{"compound": "ZnAu", "space_group": "R-3m", "system": "(2,2) superlattice", "method": "GGA-PBEsol", "room-temperature resistivity [uOhm cm]": 8, "experiment": "ZnAu (Pm-3m): resistivity = 7.9 μΩ cm (298 K)"}
{"compound": "Sc3Ru2Ni", "space_group": "Cmmm", "method": "GGA-PBEsol", "room-temperature resistivity [uOhm cm]": 7}
{"compound": "LaLuS2", "space_group": "R-3m", "method": "GGA-PBEsol", "room-temperature resistivity [uOhm cm]": 15}
{"compound": "SrRhGa", "space_group": "P4/nmm", "method": "GGA-PBEsol", "remark": "doubtful", "room-temperature resistivity [uOhm cm]": 48}
{"compound": "HfNbN2", "space_group": "P-6m2", "system": "(3,3) superlattice", "method": "r2SCAN meta-GGA", "room-temperature resistivity [uOhm cm]": 65}
{"compound": "VMo", "space_group": "Cmmm", "method": "r2SCAN meta-GGA", "room-temperature resistivity [uOhm cm]": 8}
{"compound": "W6MoSn", "space_group": "Pm-3", "system": "on the lattice of Nb6MoSn", "method": "r2SCAN meta-GGA", "room-temperature resistivity [uOhm cm]": 56}
{"compound": "ZrV2", "space_group": "I4/mmm", "method": "r2SCAN meta-GGA", "room-temperature resistivity [uOhm cm]": 64}
{"compound": "Mo3N", "space_group": "P6322", "method": "r2SCAN meta-GGA", "room-temperature resistivity [uOhm cm]": 66}
{"compound": "HfTaZn", "space_group": "Ima2", "method": "r2SCAN meta-GGA", "room-temperature resistivity [uOhm cm]": 54}
{"compound": "AuPd", "space_group": "P-6m2", "method": "GGA-PBEsol", "room-temperature resistivity [uOhm cm]": 5, "experiment": "AuPd (alloy, Fm-3m): resistivity = 23.53 μΩ cm (293 K, recommended value from a critical evaluation of measurements)"}
{"compound": "TiNb2Si6", "space_group": "C222", "method": "GGA-PBEsol", "room-temperature resistivity [uOhm cm]": 15}
{"compound": "Y2ScAg", "space_group": "P4mm", "system": "constrained to the Y2ScZn lattice", "method": "GGA-PBEsol", "room-temperature resistivity [uOhm cm]": 70}
{"compound": "PtNiCu6", "space_group": "P4/mmm", "method": "r2SCAN meta-GGA", "room-temperature resistivity [uOhm cm]": 4}
{"compound": "MgCu3", "space_group": "I4/mmm", "method": "r2SCAN meta-GGA", "room-temperature resistivity [uOhm cm]": 3}
{"compound": "MoNi2Ga", "space_group": "P4/mmm", "system": "constrained to the MoNi2Al lattice", "method": "r2SCAN meta-GGA", "room-temperature resistivity [uOhm cm]": 19}